First-principles data

(101)-oriented Ca₃Ag₂ surface (P4/mbm), 11.4 Å film
functional: HSE06
calculated E_gap: 0.0 eV

Rb₅CuBiSb (R3m)
functional: PBEsol
average electron effective mass: 0.15 m₀

TeSe (P212121), (001) surface, 11.2 Å film
functional: AM05
remark: doubtful: it includes the strain energy of another functional's geometry
surface energy γ: 0.1 J m⁻²

Sr₂TaNO₃ (Cmcm)
functional: MACE-MPA-0 (machine-learned potential)
E_form: -2.7 eV per atom

(010)-oriented VNbO₄ surface (Pbcn), 17.2 Å film
functional: r2SCAN
remark: doubtful: the cells may differ in a second way, such as a distortion that only some of them made, so their differences needn't come from the stated change
surface energy γ: 1.7 J m⁻²

BaPdTe (P63/mmc), Sr substituting for Ba, 1 in 8
functional: r²SCAN+D3(BJ)
calculated max. energy gap near EF: 0.216 eV
calculated energy of the lowest unoccupied state relative to the highest occupied state: 0.216 eV

Ga6S6Te2Se (C2/m)
functional: r²SCAN+D3(BJ)
remark: doubtful: it includes the strain energy of another functional's geometry
E_form: -0.6 eV per atom

In₃GaN₂As₂ (Cmm2), neutral V_N, 32-atom cell
functional: r²SCAN+SOC
density of states within about 0.4 eV of the Fermi energy: 0.139 states/eV per atom

Pb₈SSe₆Te (Cmmm)
functional: r²SCAN0
calculated max. energy gap near EF: 1.540 eV
calculated energy of the lowest unoccupied state relative to the highest occupied state: 1.540 eV

Ti6TaSiC4 (P-6m2), neutral Ta vacancy, 48-atom cell
functional: MS-PBEl
density of states within about 0.4 eV of the Fermi energy: 0.397 states/eV per atom

WMoC2 (Imm2)
functional: rev-vdW-DF2
density of states within about 0.4 eV of the Fermi energy: 0.195 states/eV per atom

(010)-oriented In₃Al₂P₅ surface (Cm), 4.0 Å film
functional: HSEsol
calculated minimum direct energy gap: 2.802 eV
measured: In3Al2P5 (alloy, P63mc): band gap 2.23 eV (nanostructure, 300 K, photoluminescence)

Sr2AgGa3 (Fmmm), Si substituting for Ga (site 1 of 2), 1 in 18
functional: HSE06
ΔE_sub: -0.1 eV

(101)-oriented LaCoAs₂ surface (P4/nmm), 10.9 Å film
functional: r2SCAN
remark: doubtful: the cells may be in different spin or electronic states, so their differences needn't come from the stated change
magnetic moment per atom: 0.1 μB/atom

Ba2Hf3O8 (C2/m), P substituting for O (site 1 of 3), 1 in 16
functional: revPBE0
calculated max. energy gap near EF: 2.339 eV
calculated energy of the lowest unoccupied state relative to the highest occupied state: 1.865 eV
net magnetic moment of the simulation cell (spin only): 1 Bohr magnetons
largest on-site spin moment: 0.345 Bohr magnetons

(010)-oriented CsCl₂ surface (C2/m), 4.7 Å film
functional: PBEsol
electron affinity: 3.6 eV

Hf₆ZrCN₆ (Cm)
functional: HSE06
density of states within about 0.4 eV of the Fermi energy: 0.232 states/eV per atom

HgNO3I (Pnma), sheet, 1 layer
functional: HSEsol
calculated E_gap: 4.0 eV

Mg₂CdZnO₄ (P4̄m2), neutral Zn_Cd, 32-atom cell
functional: r2SCAN
calculated max. energy gap near EF: 1.951 eV
calculated energy of the lowest unoccupied state relative to the highest occupied state: 1.951 eV

WMo2Se2Te4 (P-6m2), As substituting for Te (site 2 of 2), 1 in 16
functional: rVV10
ΔE_sub: 0.7 eV

Pb₄Sn₂S₃Se₃ (Pmm2), neutral V_Se (site 2 of 3), 24-atom cell
functional: r2SCAN
mean outward relaxation of the nearest neighbours around the defect: -0.147 angstrom
max. displacement of host atoms: 0.380 angstrom

ZrWN2 (P-6m2), Ti substituting for Zr, 1 in 8
functional: r2SCAN
ΔE_sub: -0.2 eV

Co2Si (Pnma), Au substituting for Si, 1 in 8
functional: SOGGA
density of states within about 0.4 eV of the Fermi energy: 1.088 states/eV per atom
spin polarization P close to the Fermi level: -28.88 %
net magnetic moment of the simulation cell (spin only): 9.901 Bohr magnetons
largest on-site spin moment: 1.130 Bohr magnetons

YScFe₂CGe₂ (Cm)
functional: LDA
density of states within about 0.4 eV of the Fermi energy: 0.561 states/eV per atom